DFT results

(010) TiPtSi surface in Pnma, No. 62, t_film = 7.6 Å / r2SCAN meta-GGA (remark: doubtful: it includes the strain energy of another functional's geometry) / surface energy 2.41 J/m2
Mn5O8 in C2/m, No. 12, neutral Mn vacancy (V(Mn)) (site 1 of 3), 26-atom supercell / DFT (PBE) (remark: doubtful: this method may have relaxed the cell to another structure than the given one) / mean outward shift of the defect site's first shell of neighbours 0.101 Å / largest shift of a host atom 0.228 Å
Sc3Al2N5 in C2/m, No. 12, neutral Sc vacancy (V(Sc)) (site 2 of 2), 30-atom supercell / r2SCAN meta-GGA / mean outward shift of the defect site's first shell of neighbours 0.090 Å / largest shift of a host atom 0.188 Å
Pb2ZrTiO6 in I4mm, F substituting for O (site 2 of 3), 8.33% F / DFT-LDA (remark: doubtful) / net spin moment of the cell 0.500 μB / largest spin moment on one atom 0.286 μB
PbTiCl6 in R3, No. 146, 2D sheet, 2-layer / rev-vdW-DF2 / mean distance to the nearest neighbour 2.420 Å / height between the outermost atoms 8.298 Å / mean spacing of the layers 5.462 Å
(11-20) Al2AsBi surface in P3m1, No. 156, t_film = 10.7 Å / LAK (remark: doubtful: it includes the strain energy of another functional's geometry) / surface energy 0.42 J/m2
LaYAl2O6 in R32, No. 155, neutral Y antisite on the Al site (Y(Al)), 40-atom supercell / DFT (PBE) / mean outward shift of the defect site's first shell of neighbours 0.202 Å / largest shift of a host atom 0.316 Å
(100) ZrSiO4 surface in I-4m2, No. 119, t_film = 5.6 Å / DFT (PBE) / ionization energy 5.98 eV
CoCu5 in P2/m, (001) surface, 18.5 Å film / MEAM (force field) / surface energy 1.19 J/m2
(111) α-AuTi3 surface in Pm-3m, No. 221, t_film = 7.0 Å / r2SCAN meta-GGA / surface energy 1.98 J/m2
(100) MoCrO4 surface in Cmmm, No. 65, t_film = 6.5 Å / PET-OMat-S (machine-learned potential) (remark: not the ground state) / surface energy 1.51 J/m2
BiSb3Se4Te2 in Pm, No. 6, 2D sheet, 1-layer-thick film / SevenNet-l3i5+D3(BJ) (machine-learned potential) / cleavage energy 0.41 J/m2
CoCu4 in C2/m, (100) surface, 3.7 Å film / WC / theoretical band gap 0.00 eV
antiperovskite Ca3PbO / WC (remark: doubtful) / longitudinal speed of sound in a polycrystal 4.834 km/s / transverse speed of sound in a polycrystal 2.994 km/s / elastic Debye temperature 349.6 K
CsKSe3 in Cm, No. 8 / DFT (PBEsol) / volume 32.8 Å³/atom
pyrite-type PtP2 / PET-OMat-S (machine-learned potential) / volume 15.8 Å³/atom; vs experiment: volume = 15.40 Å³/atom (diffraction)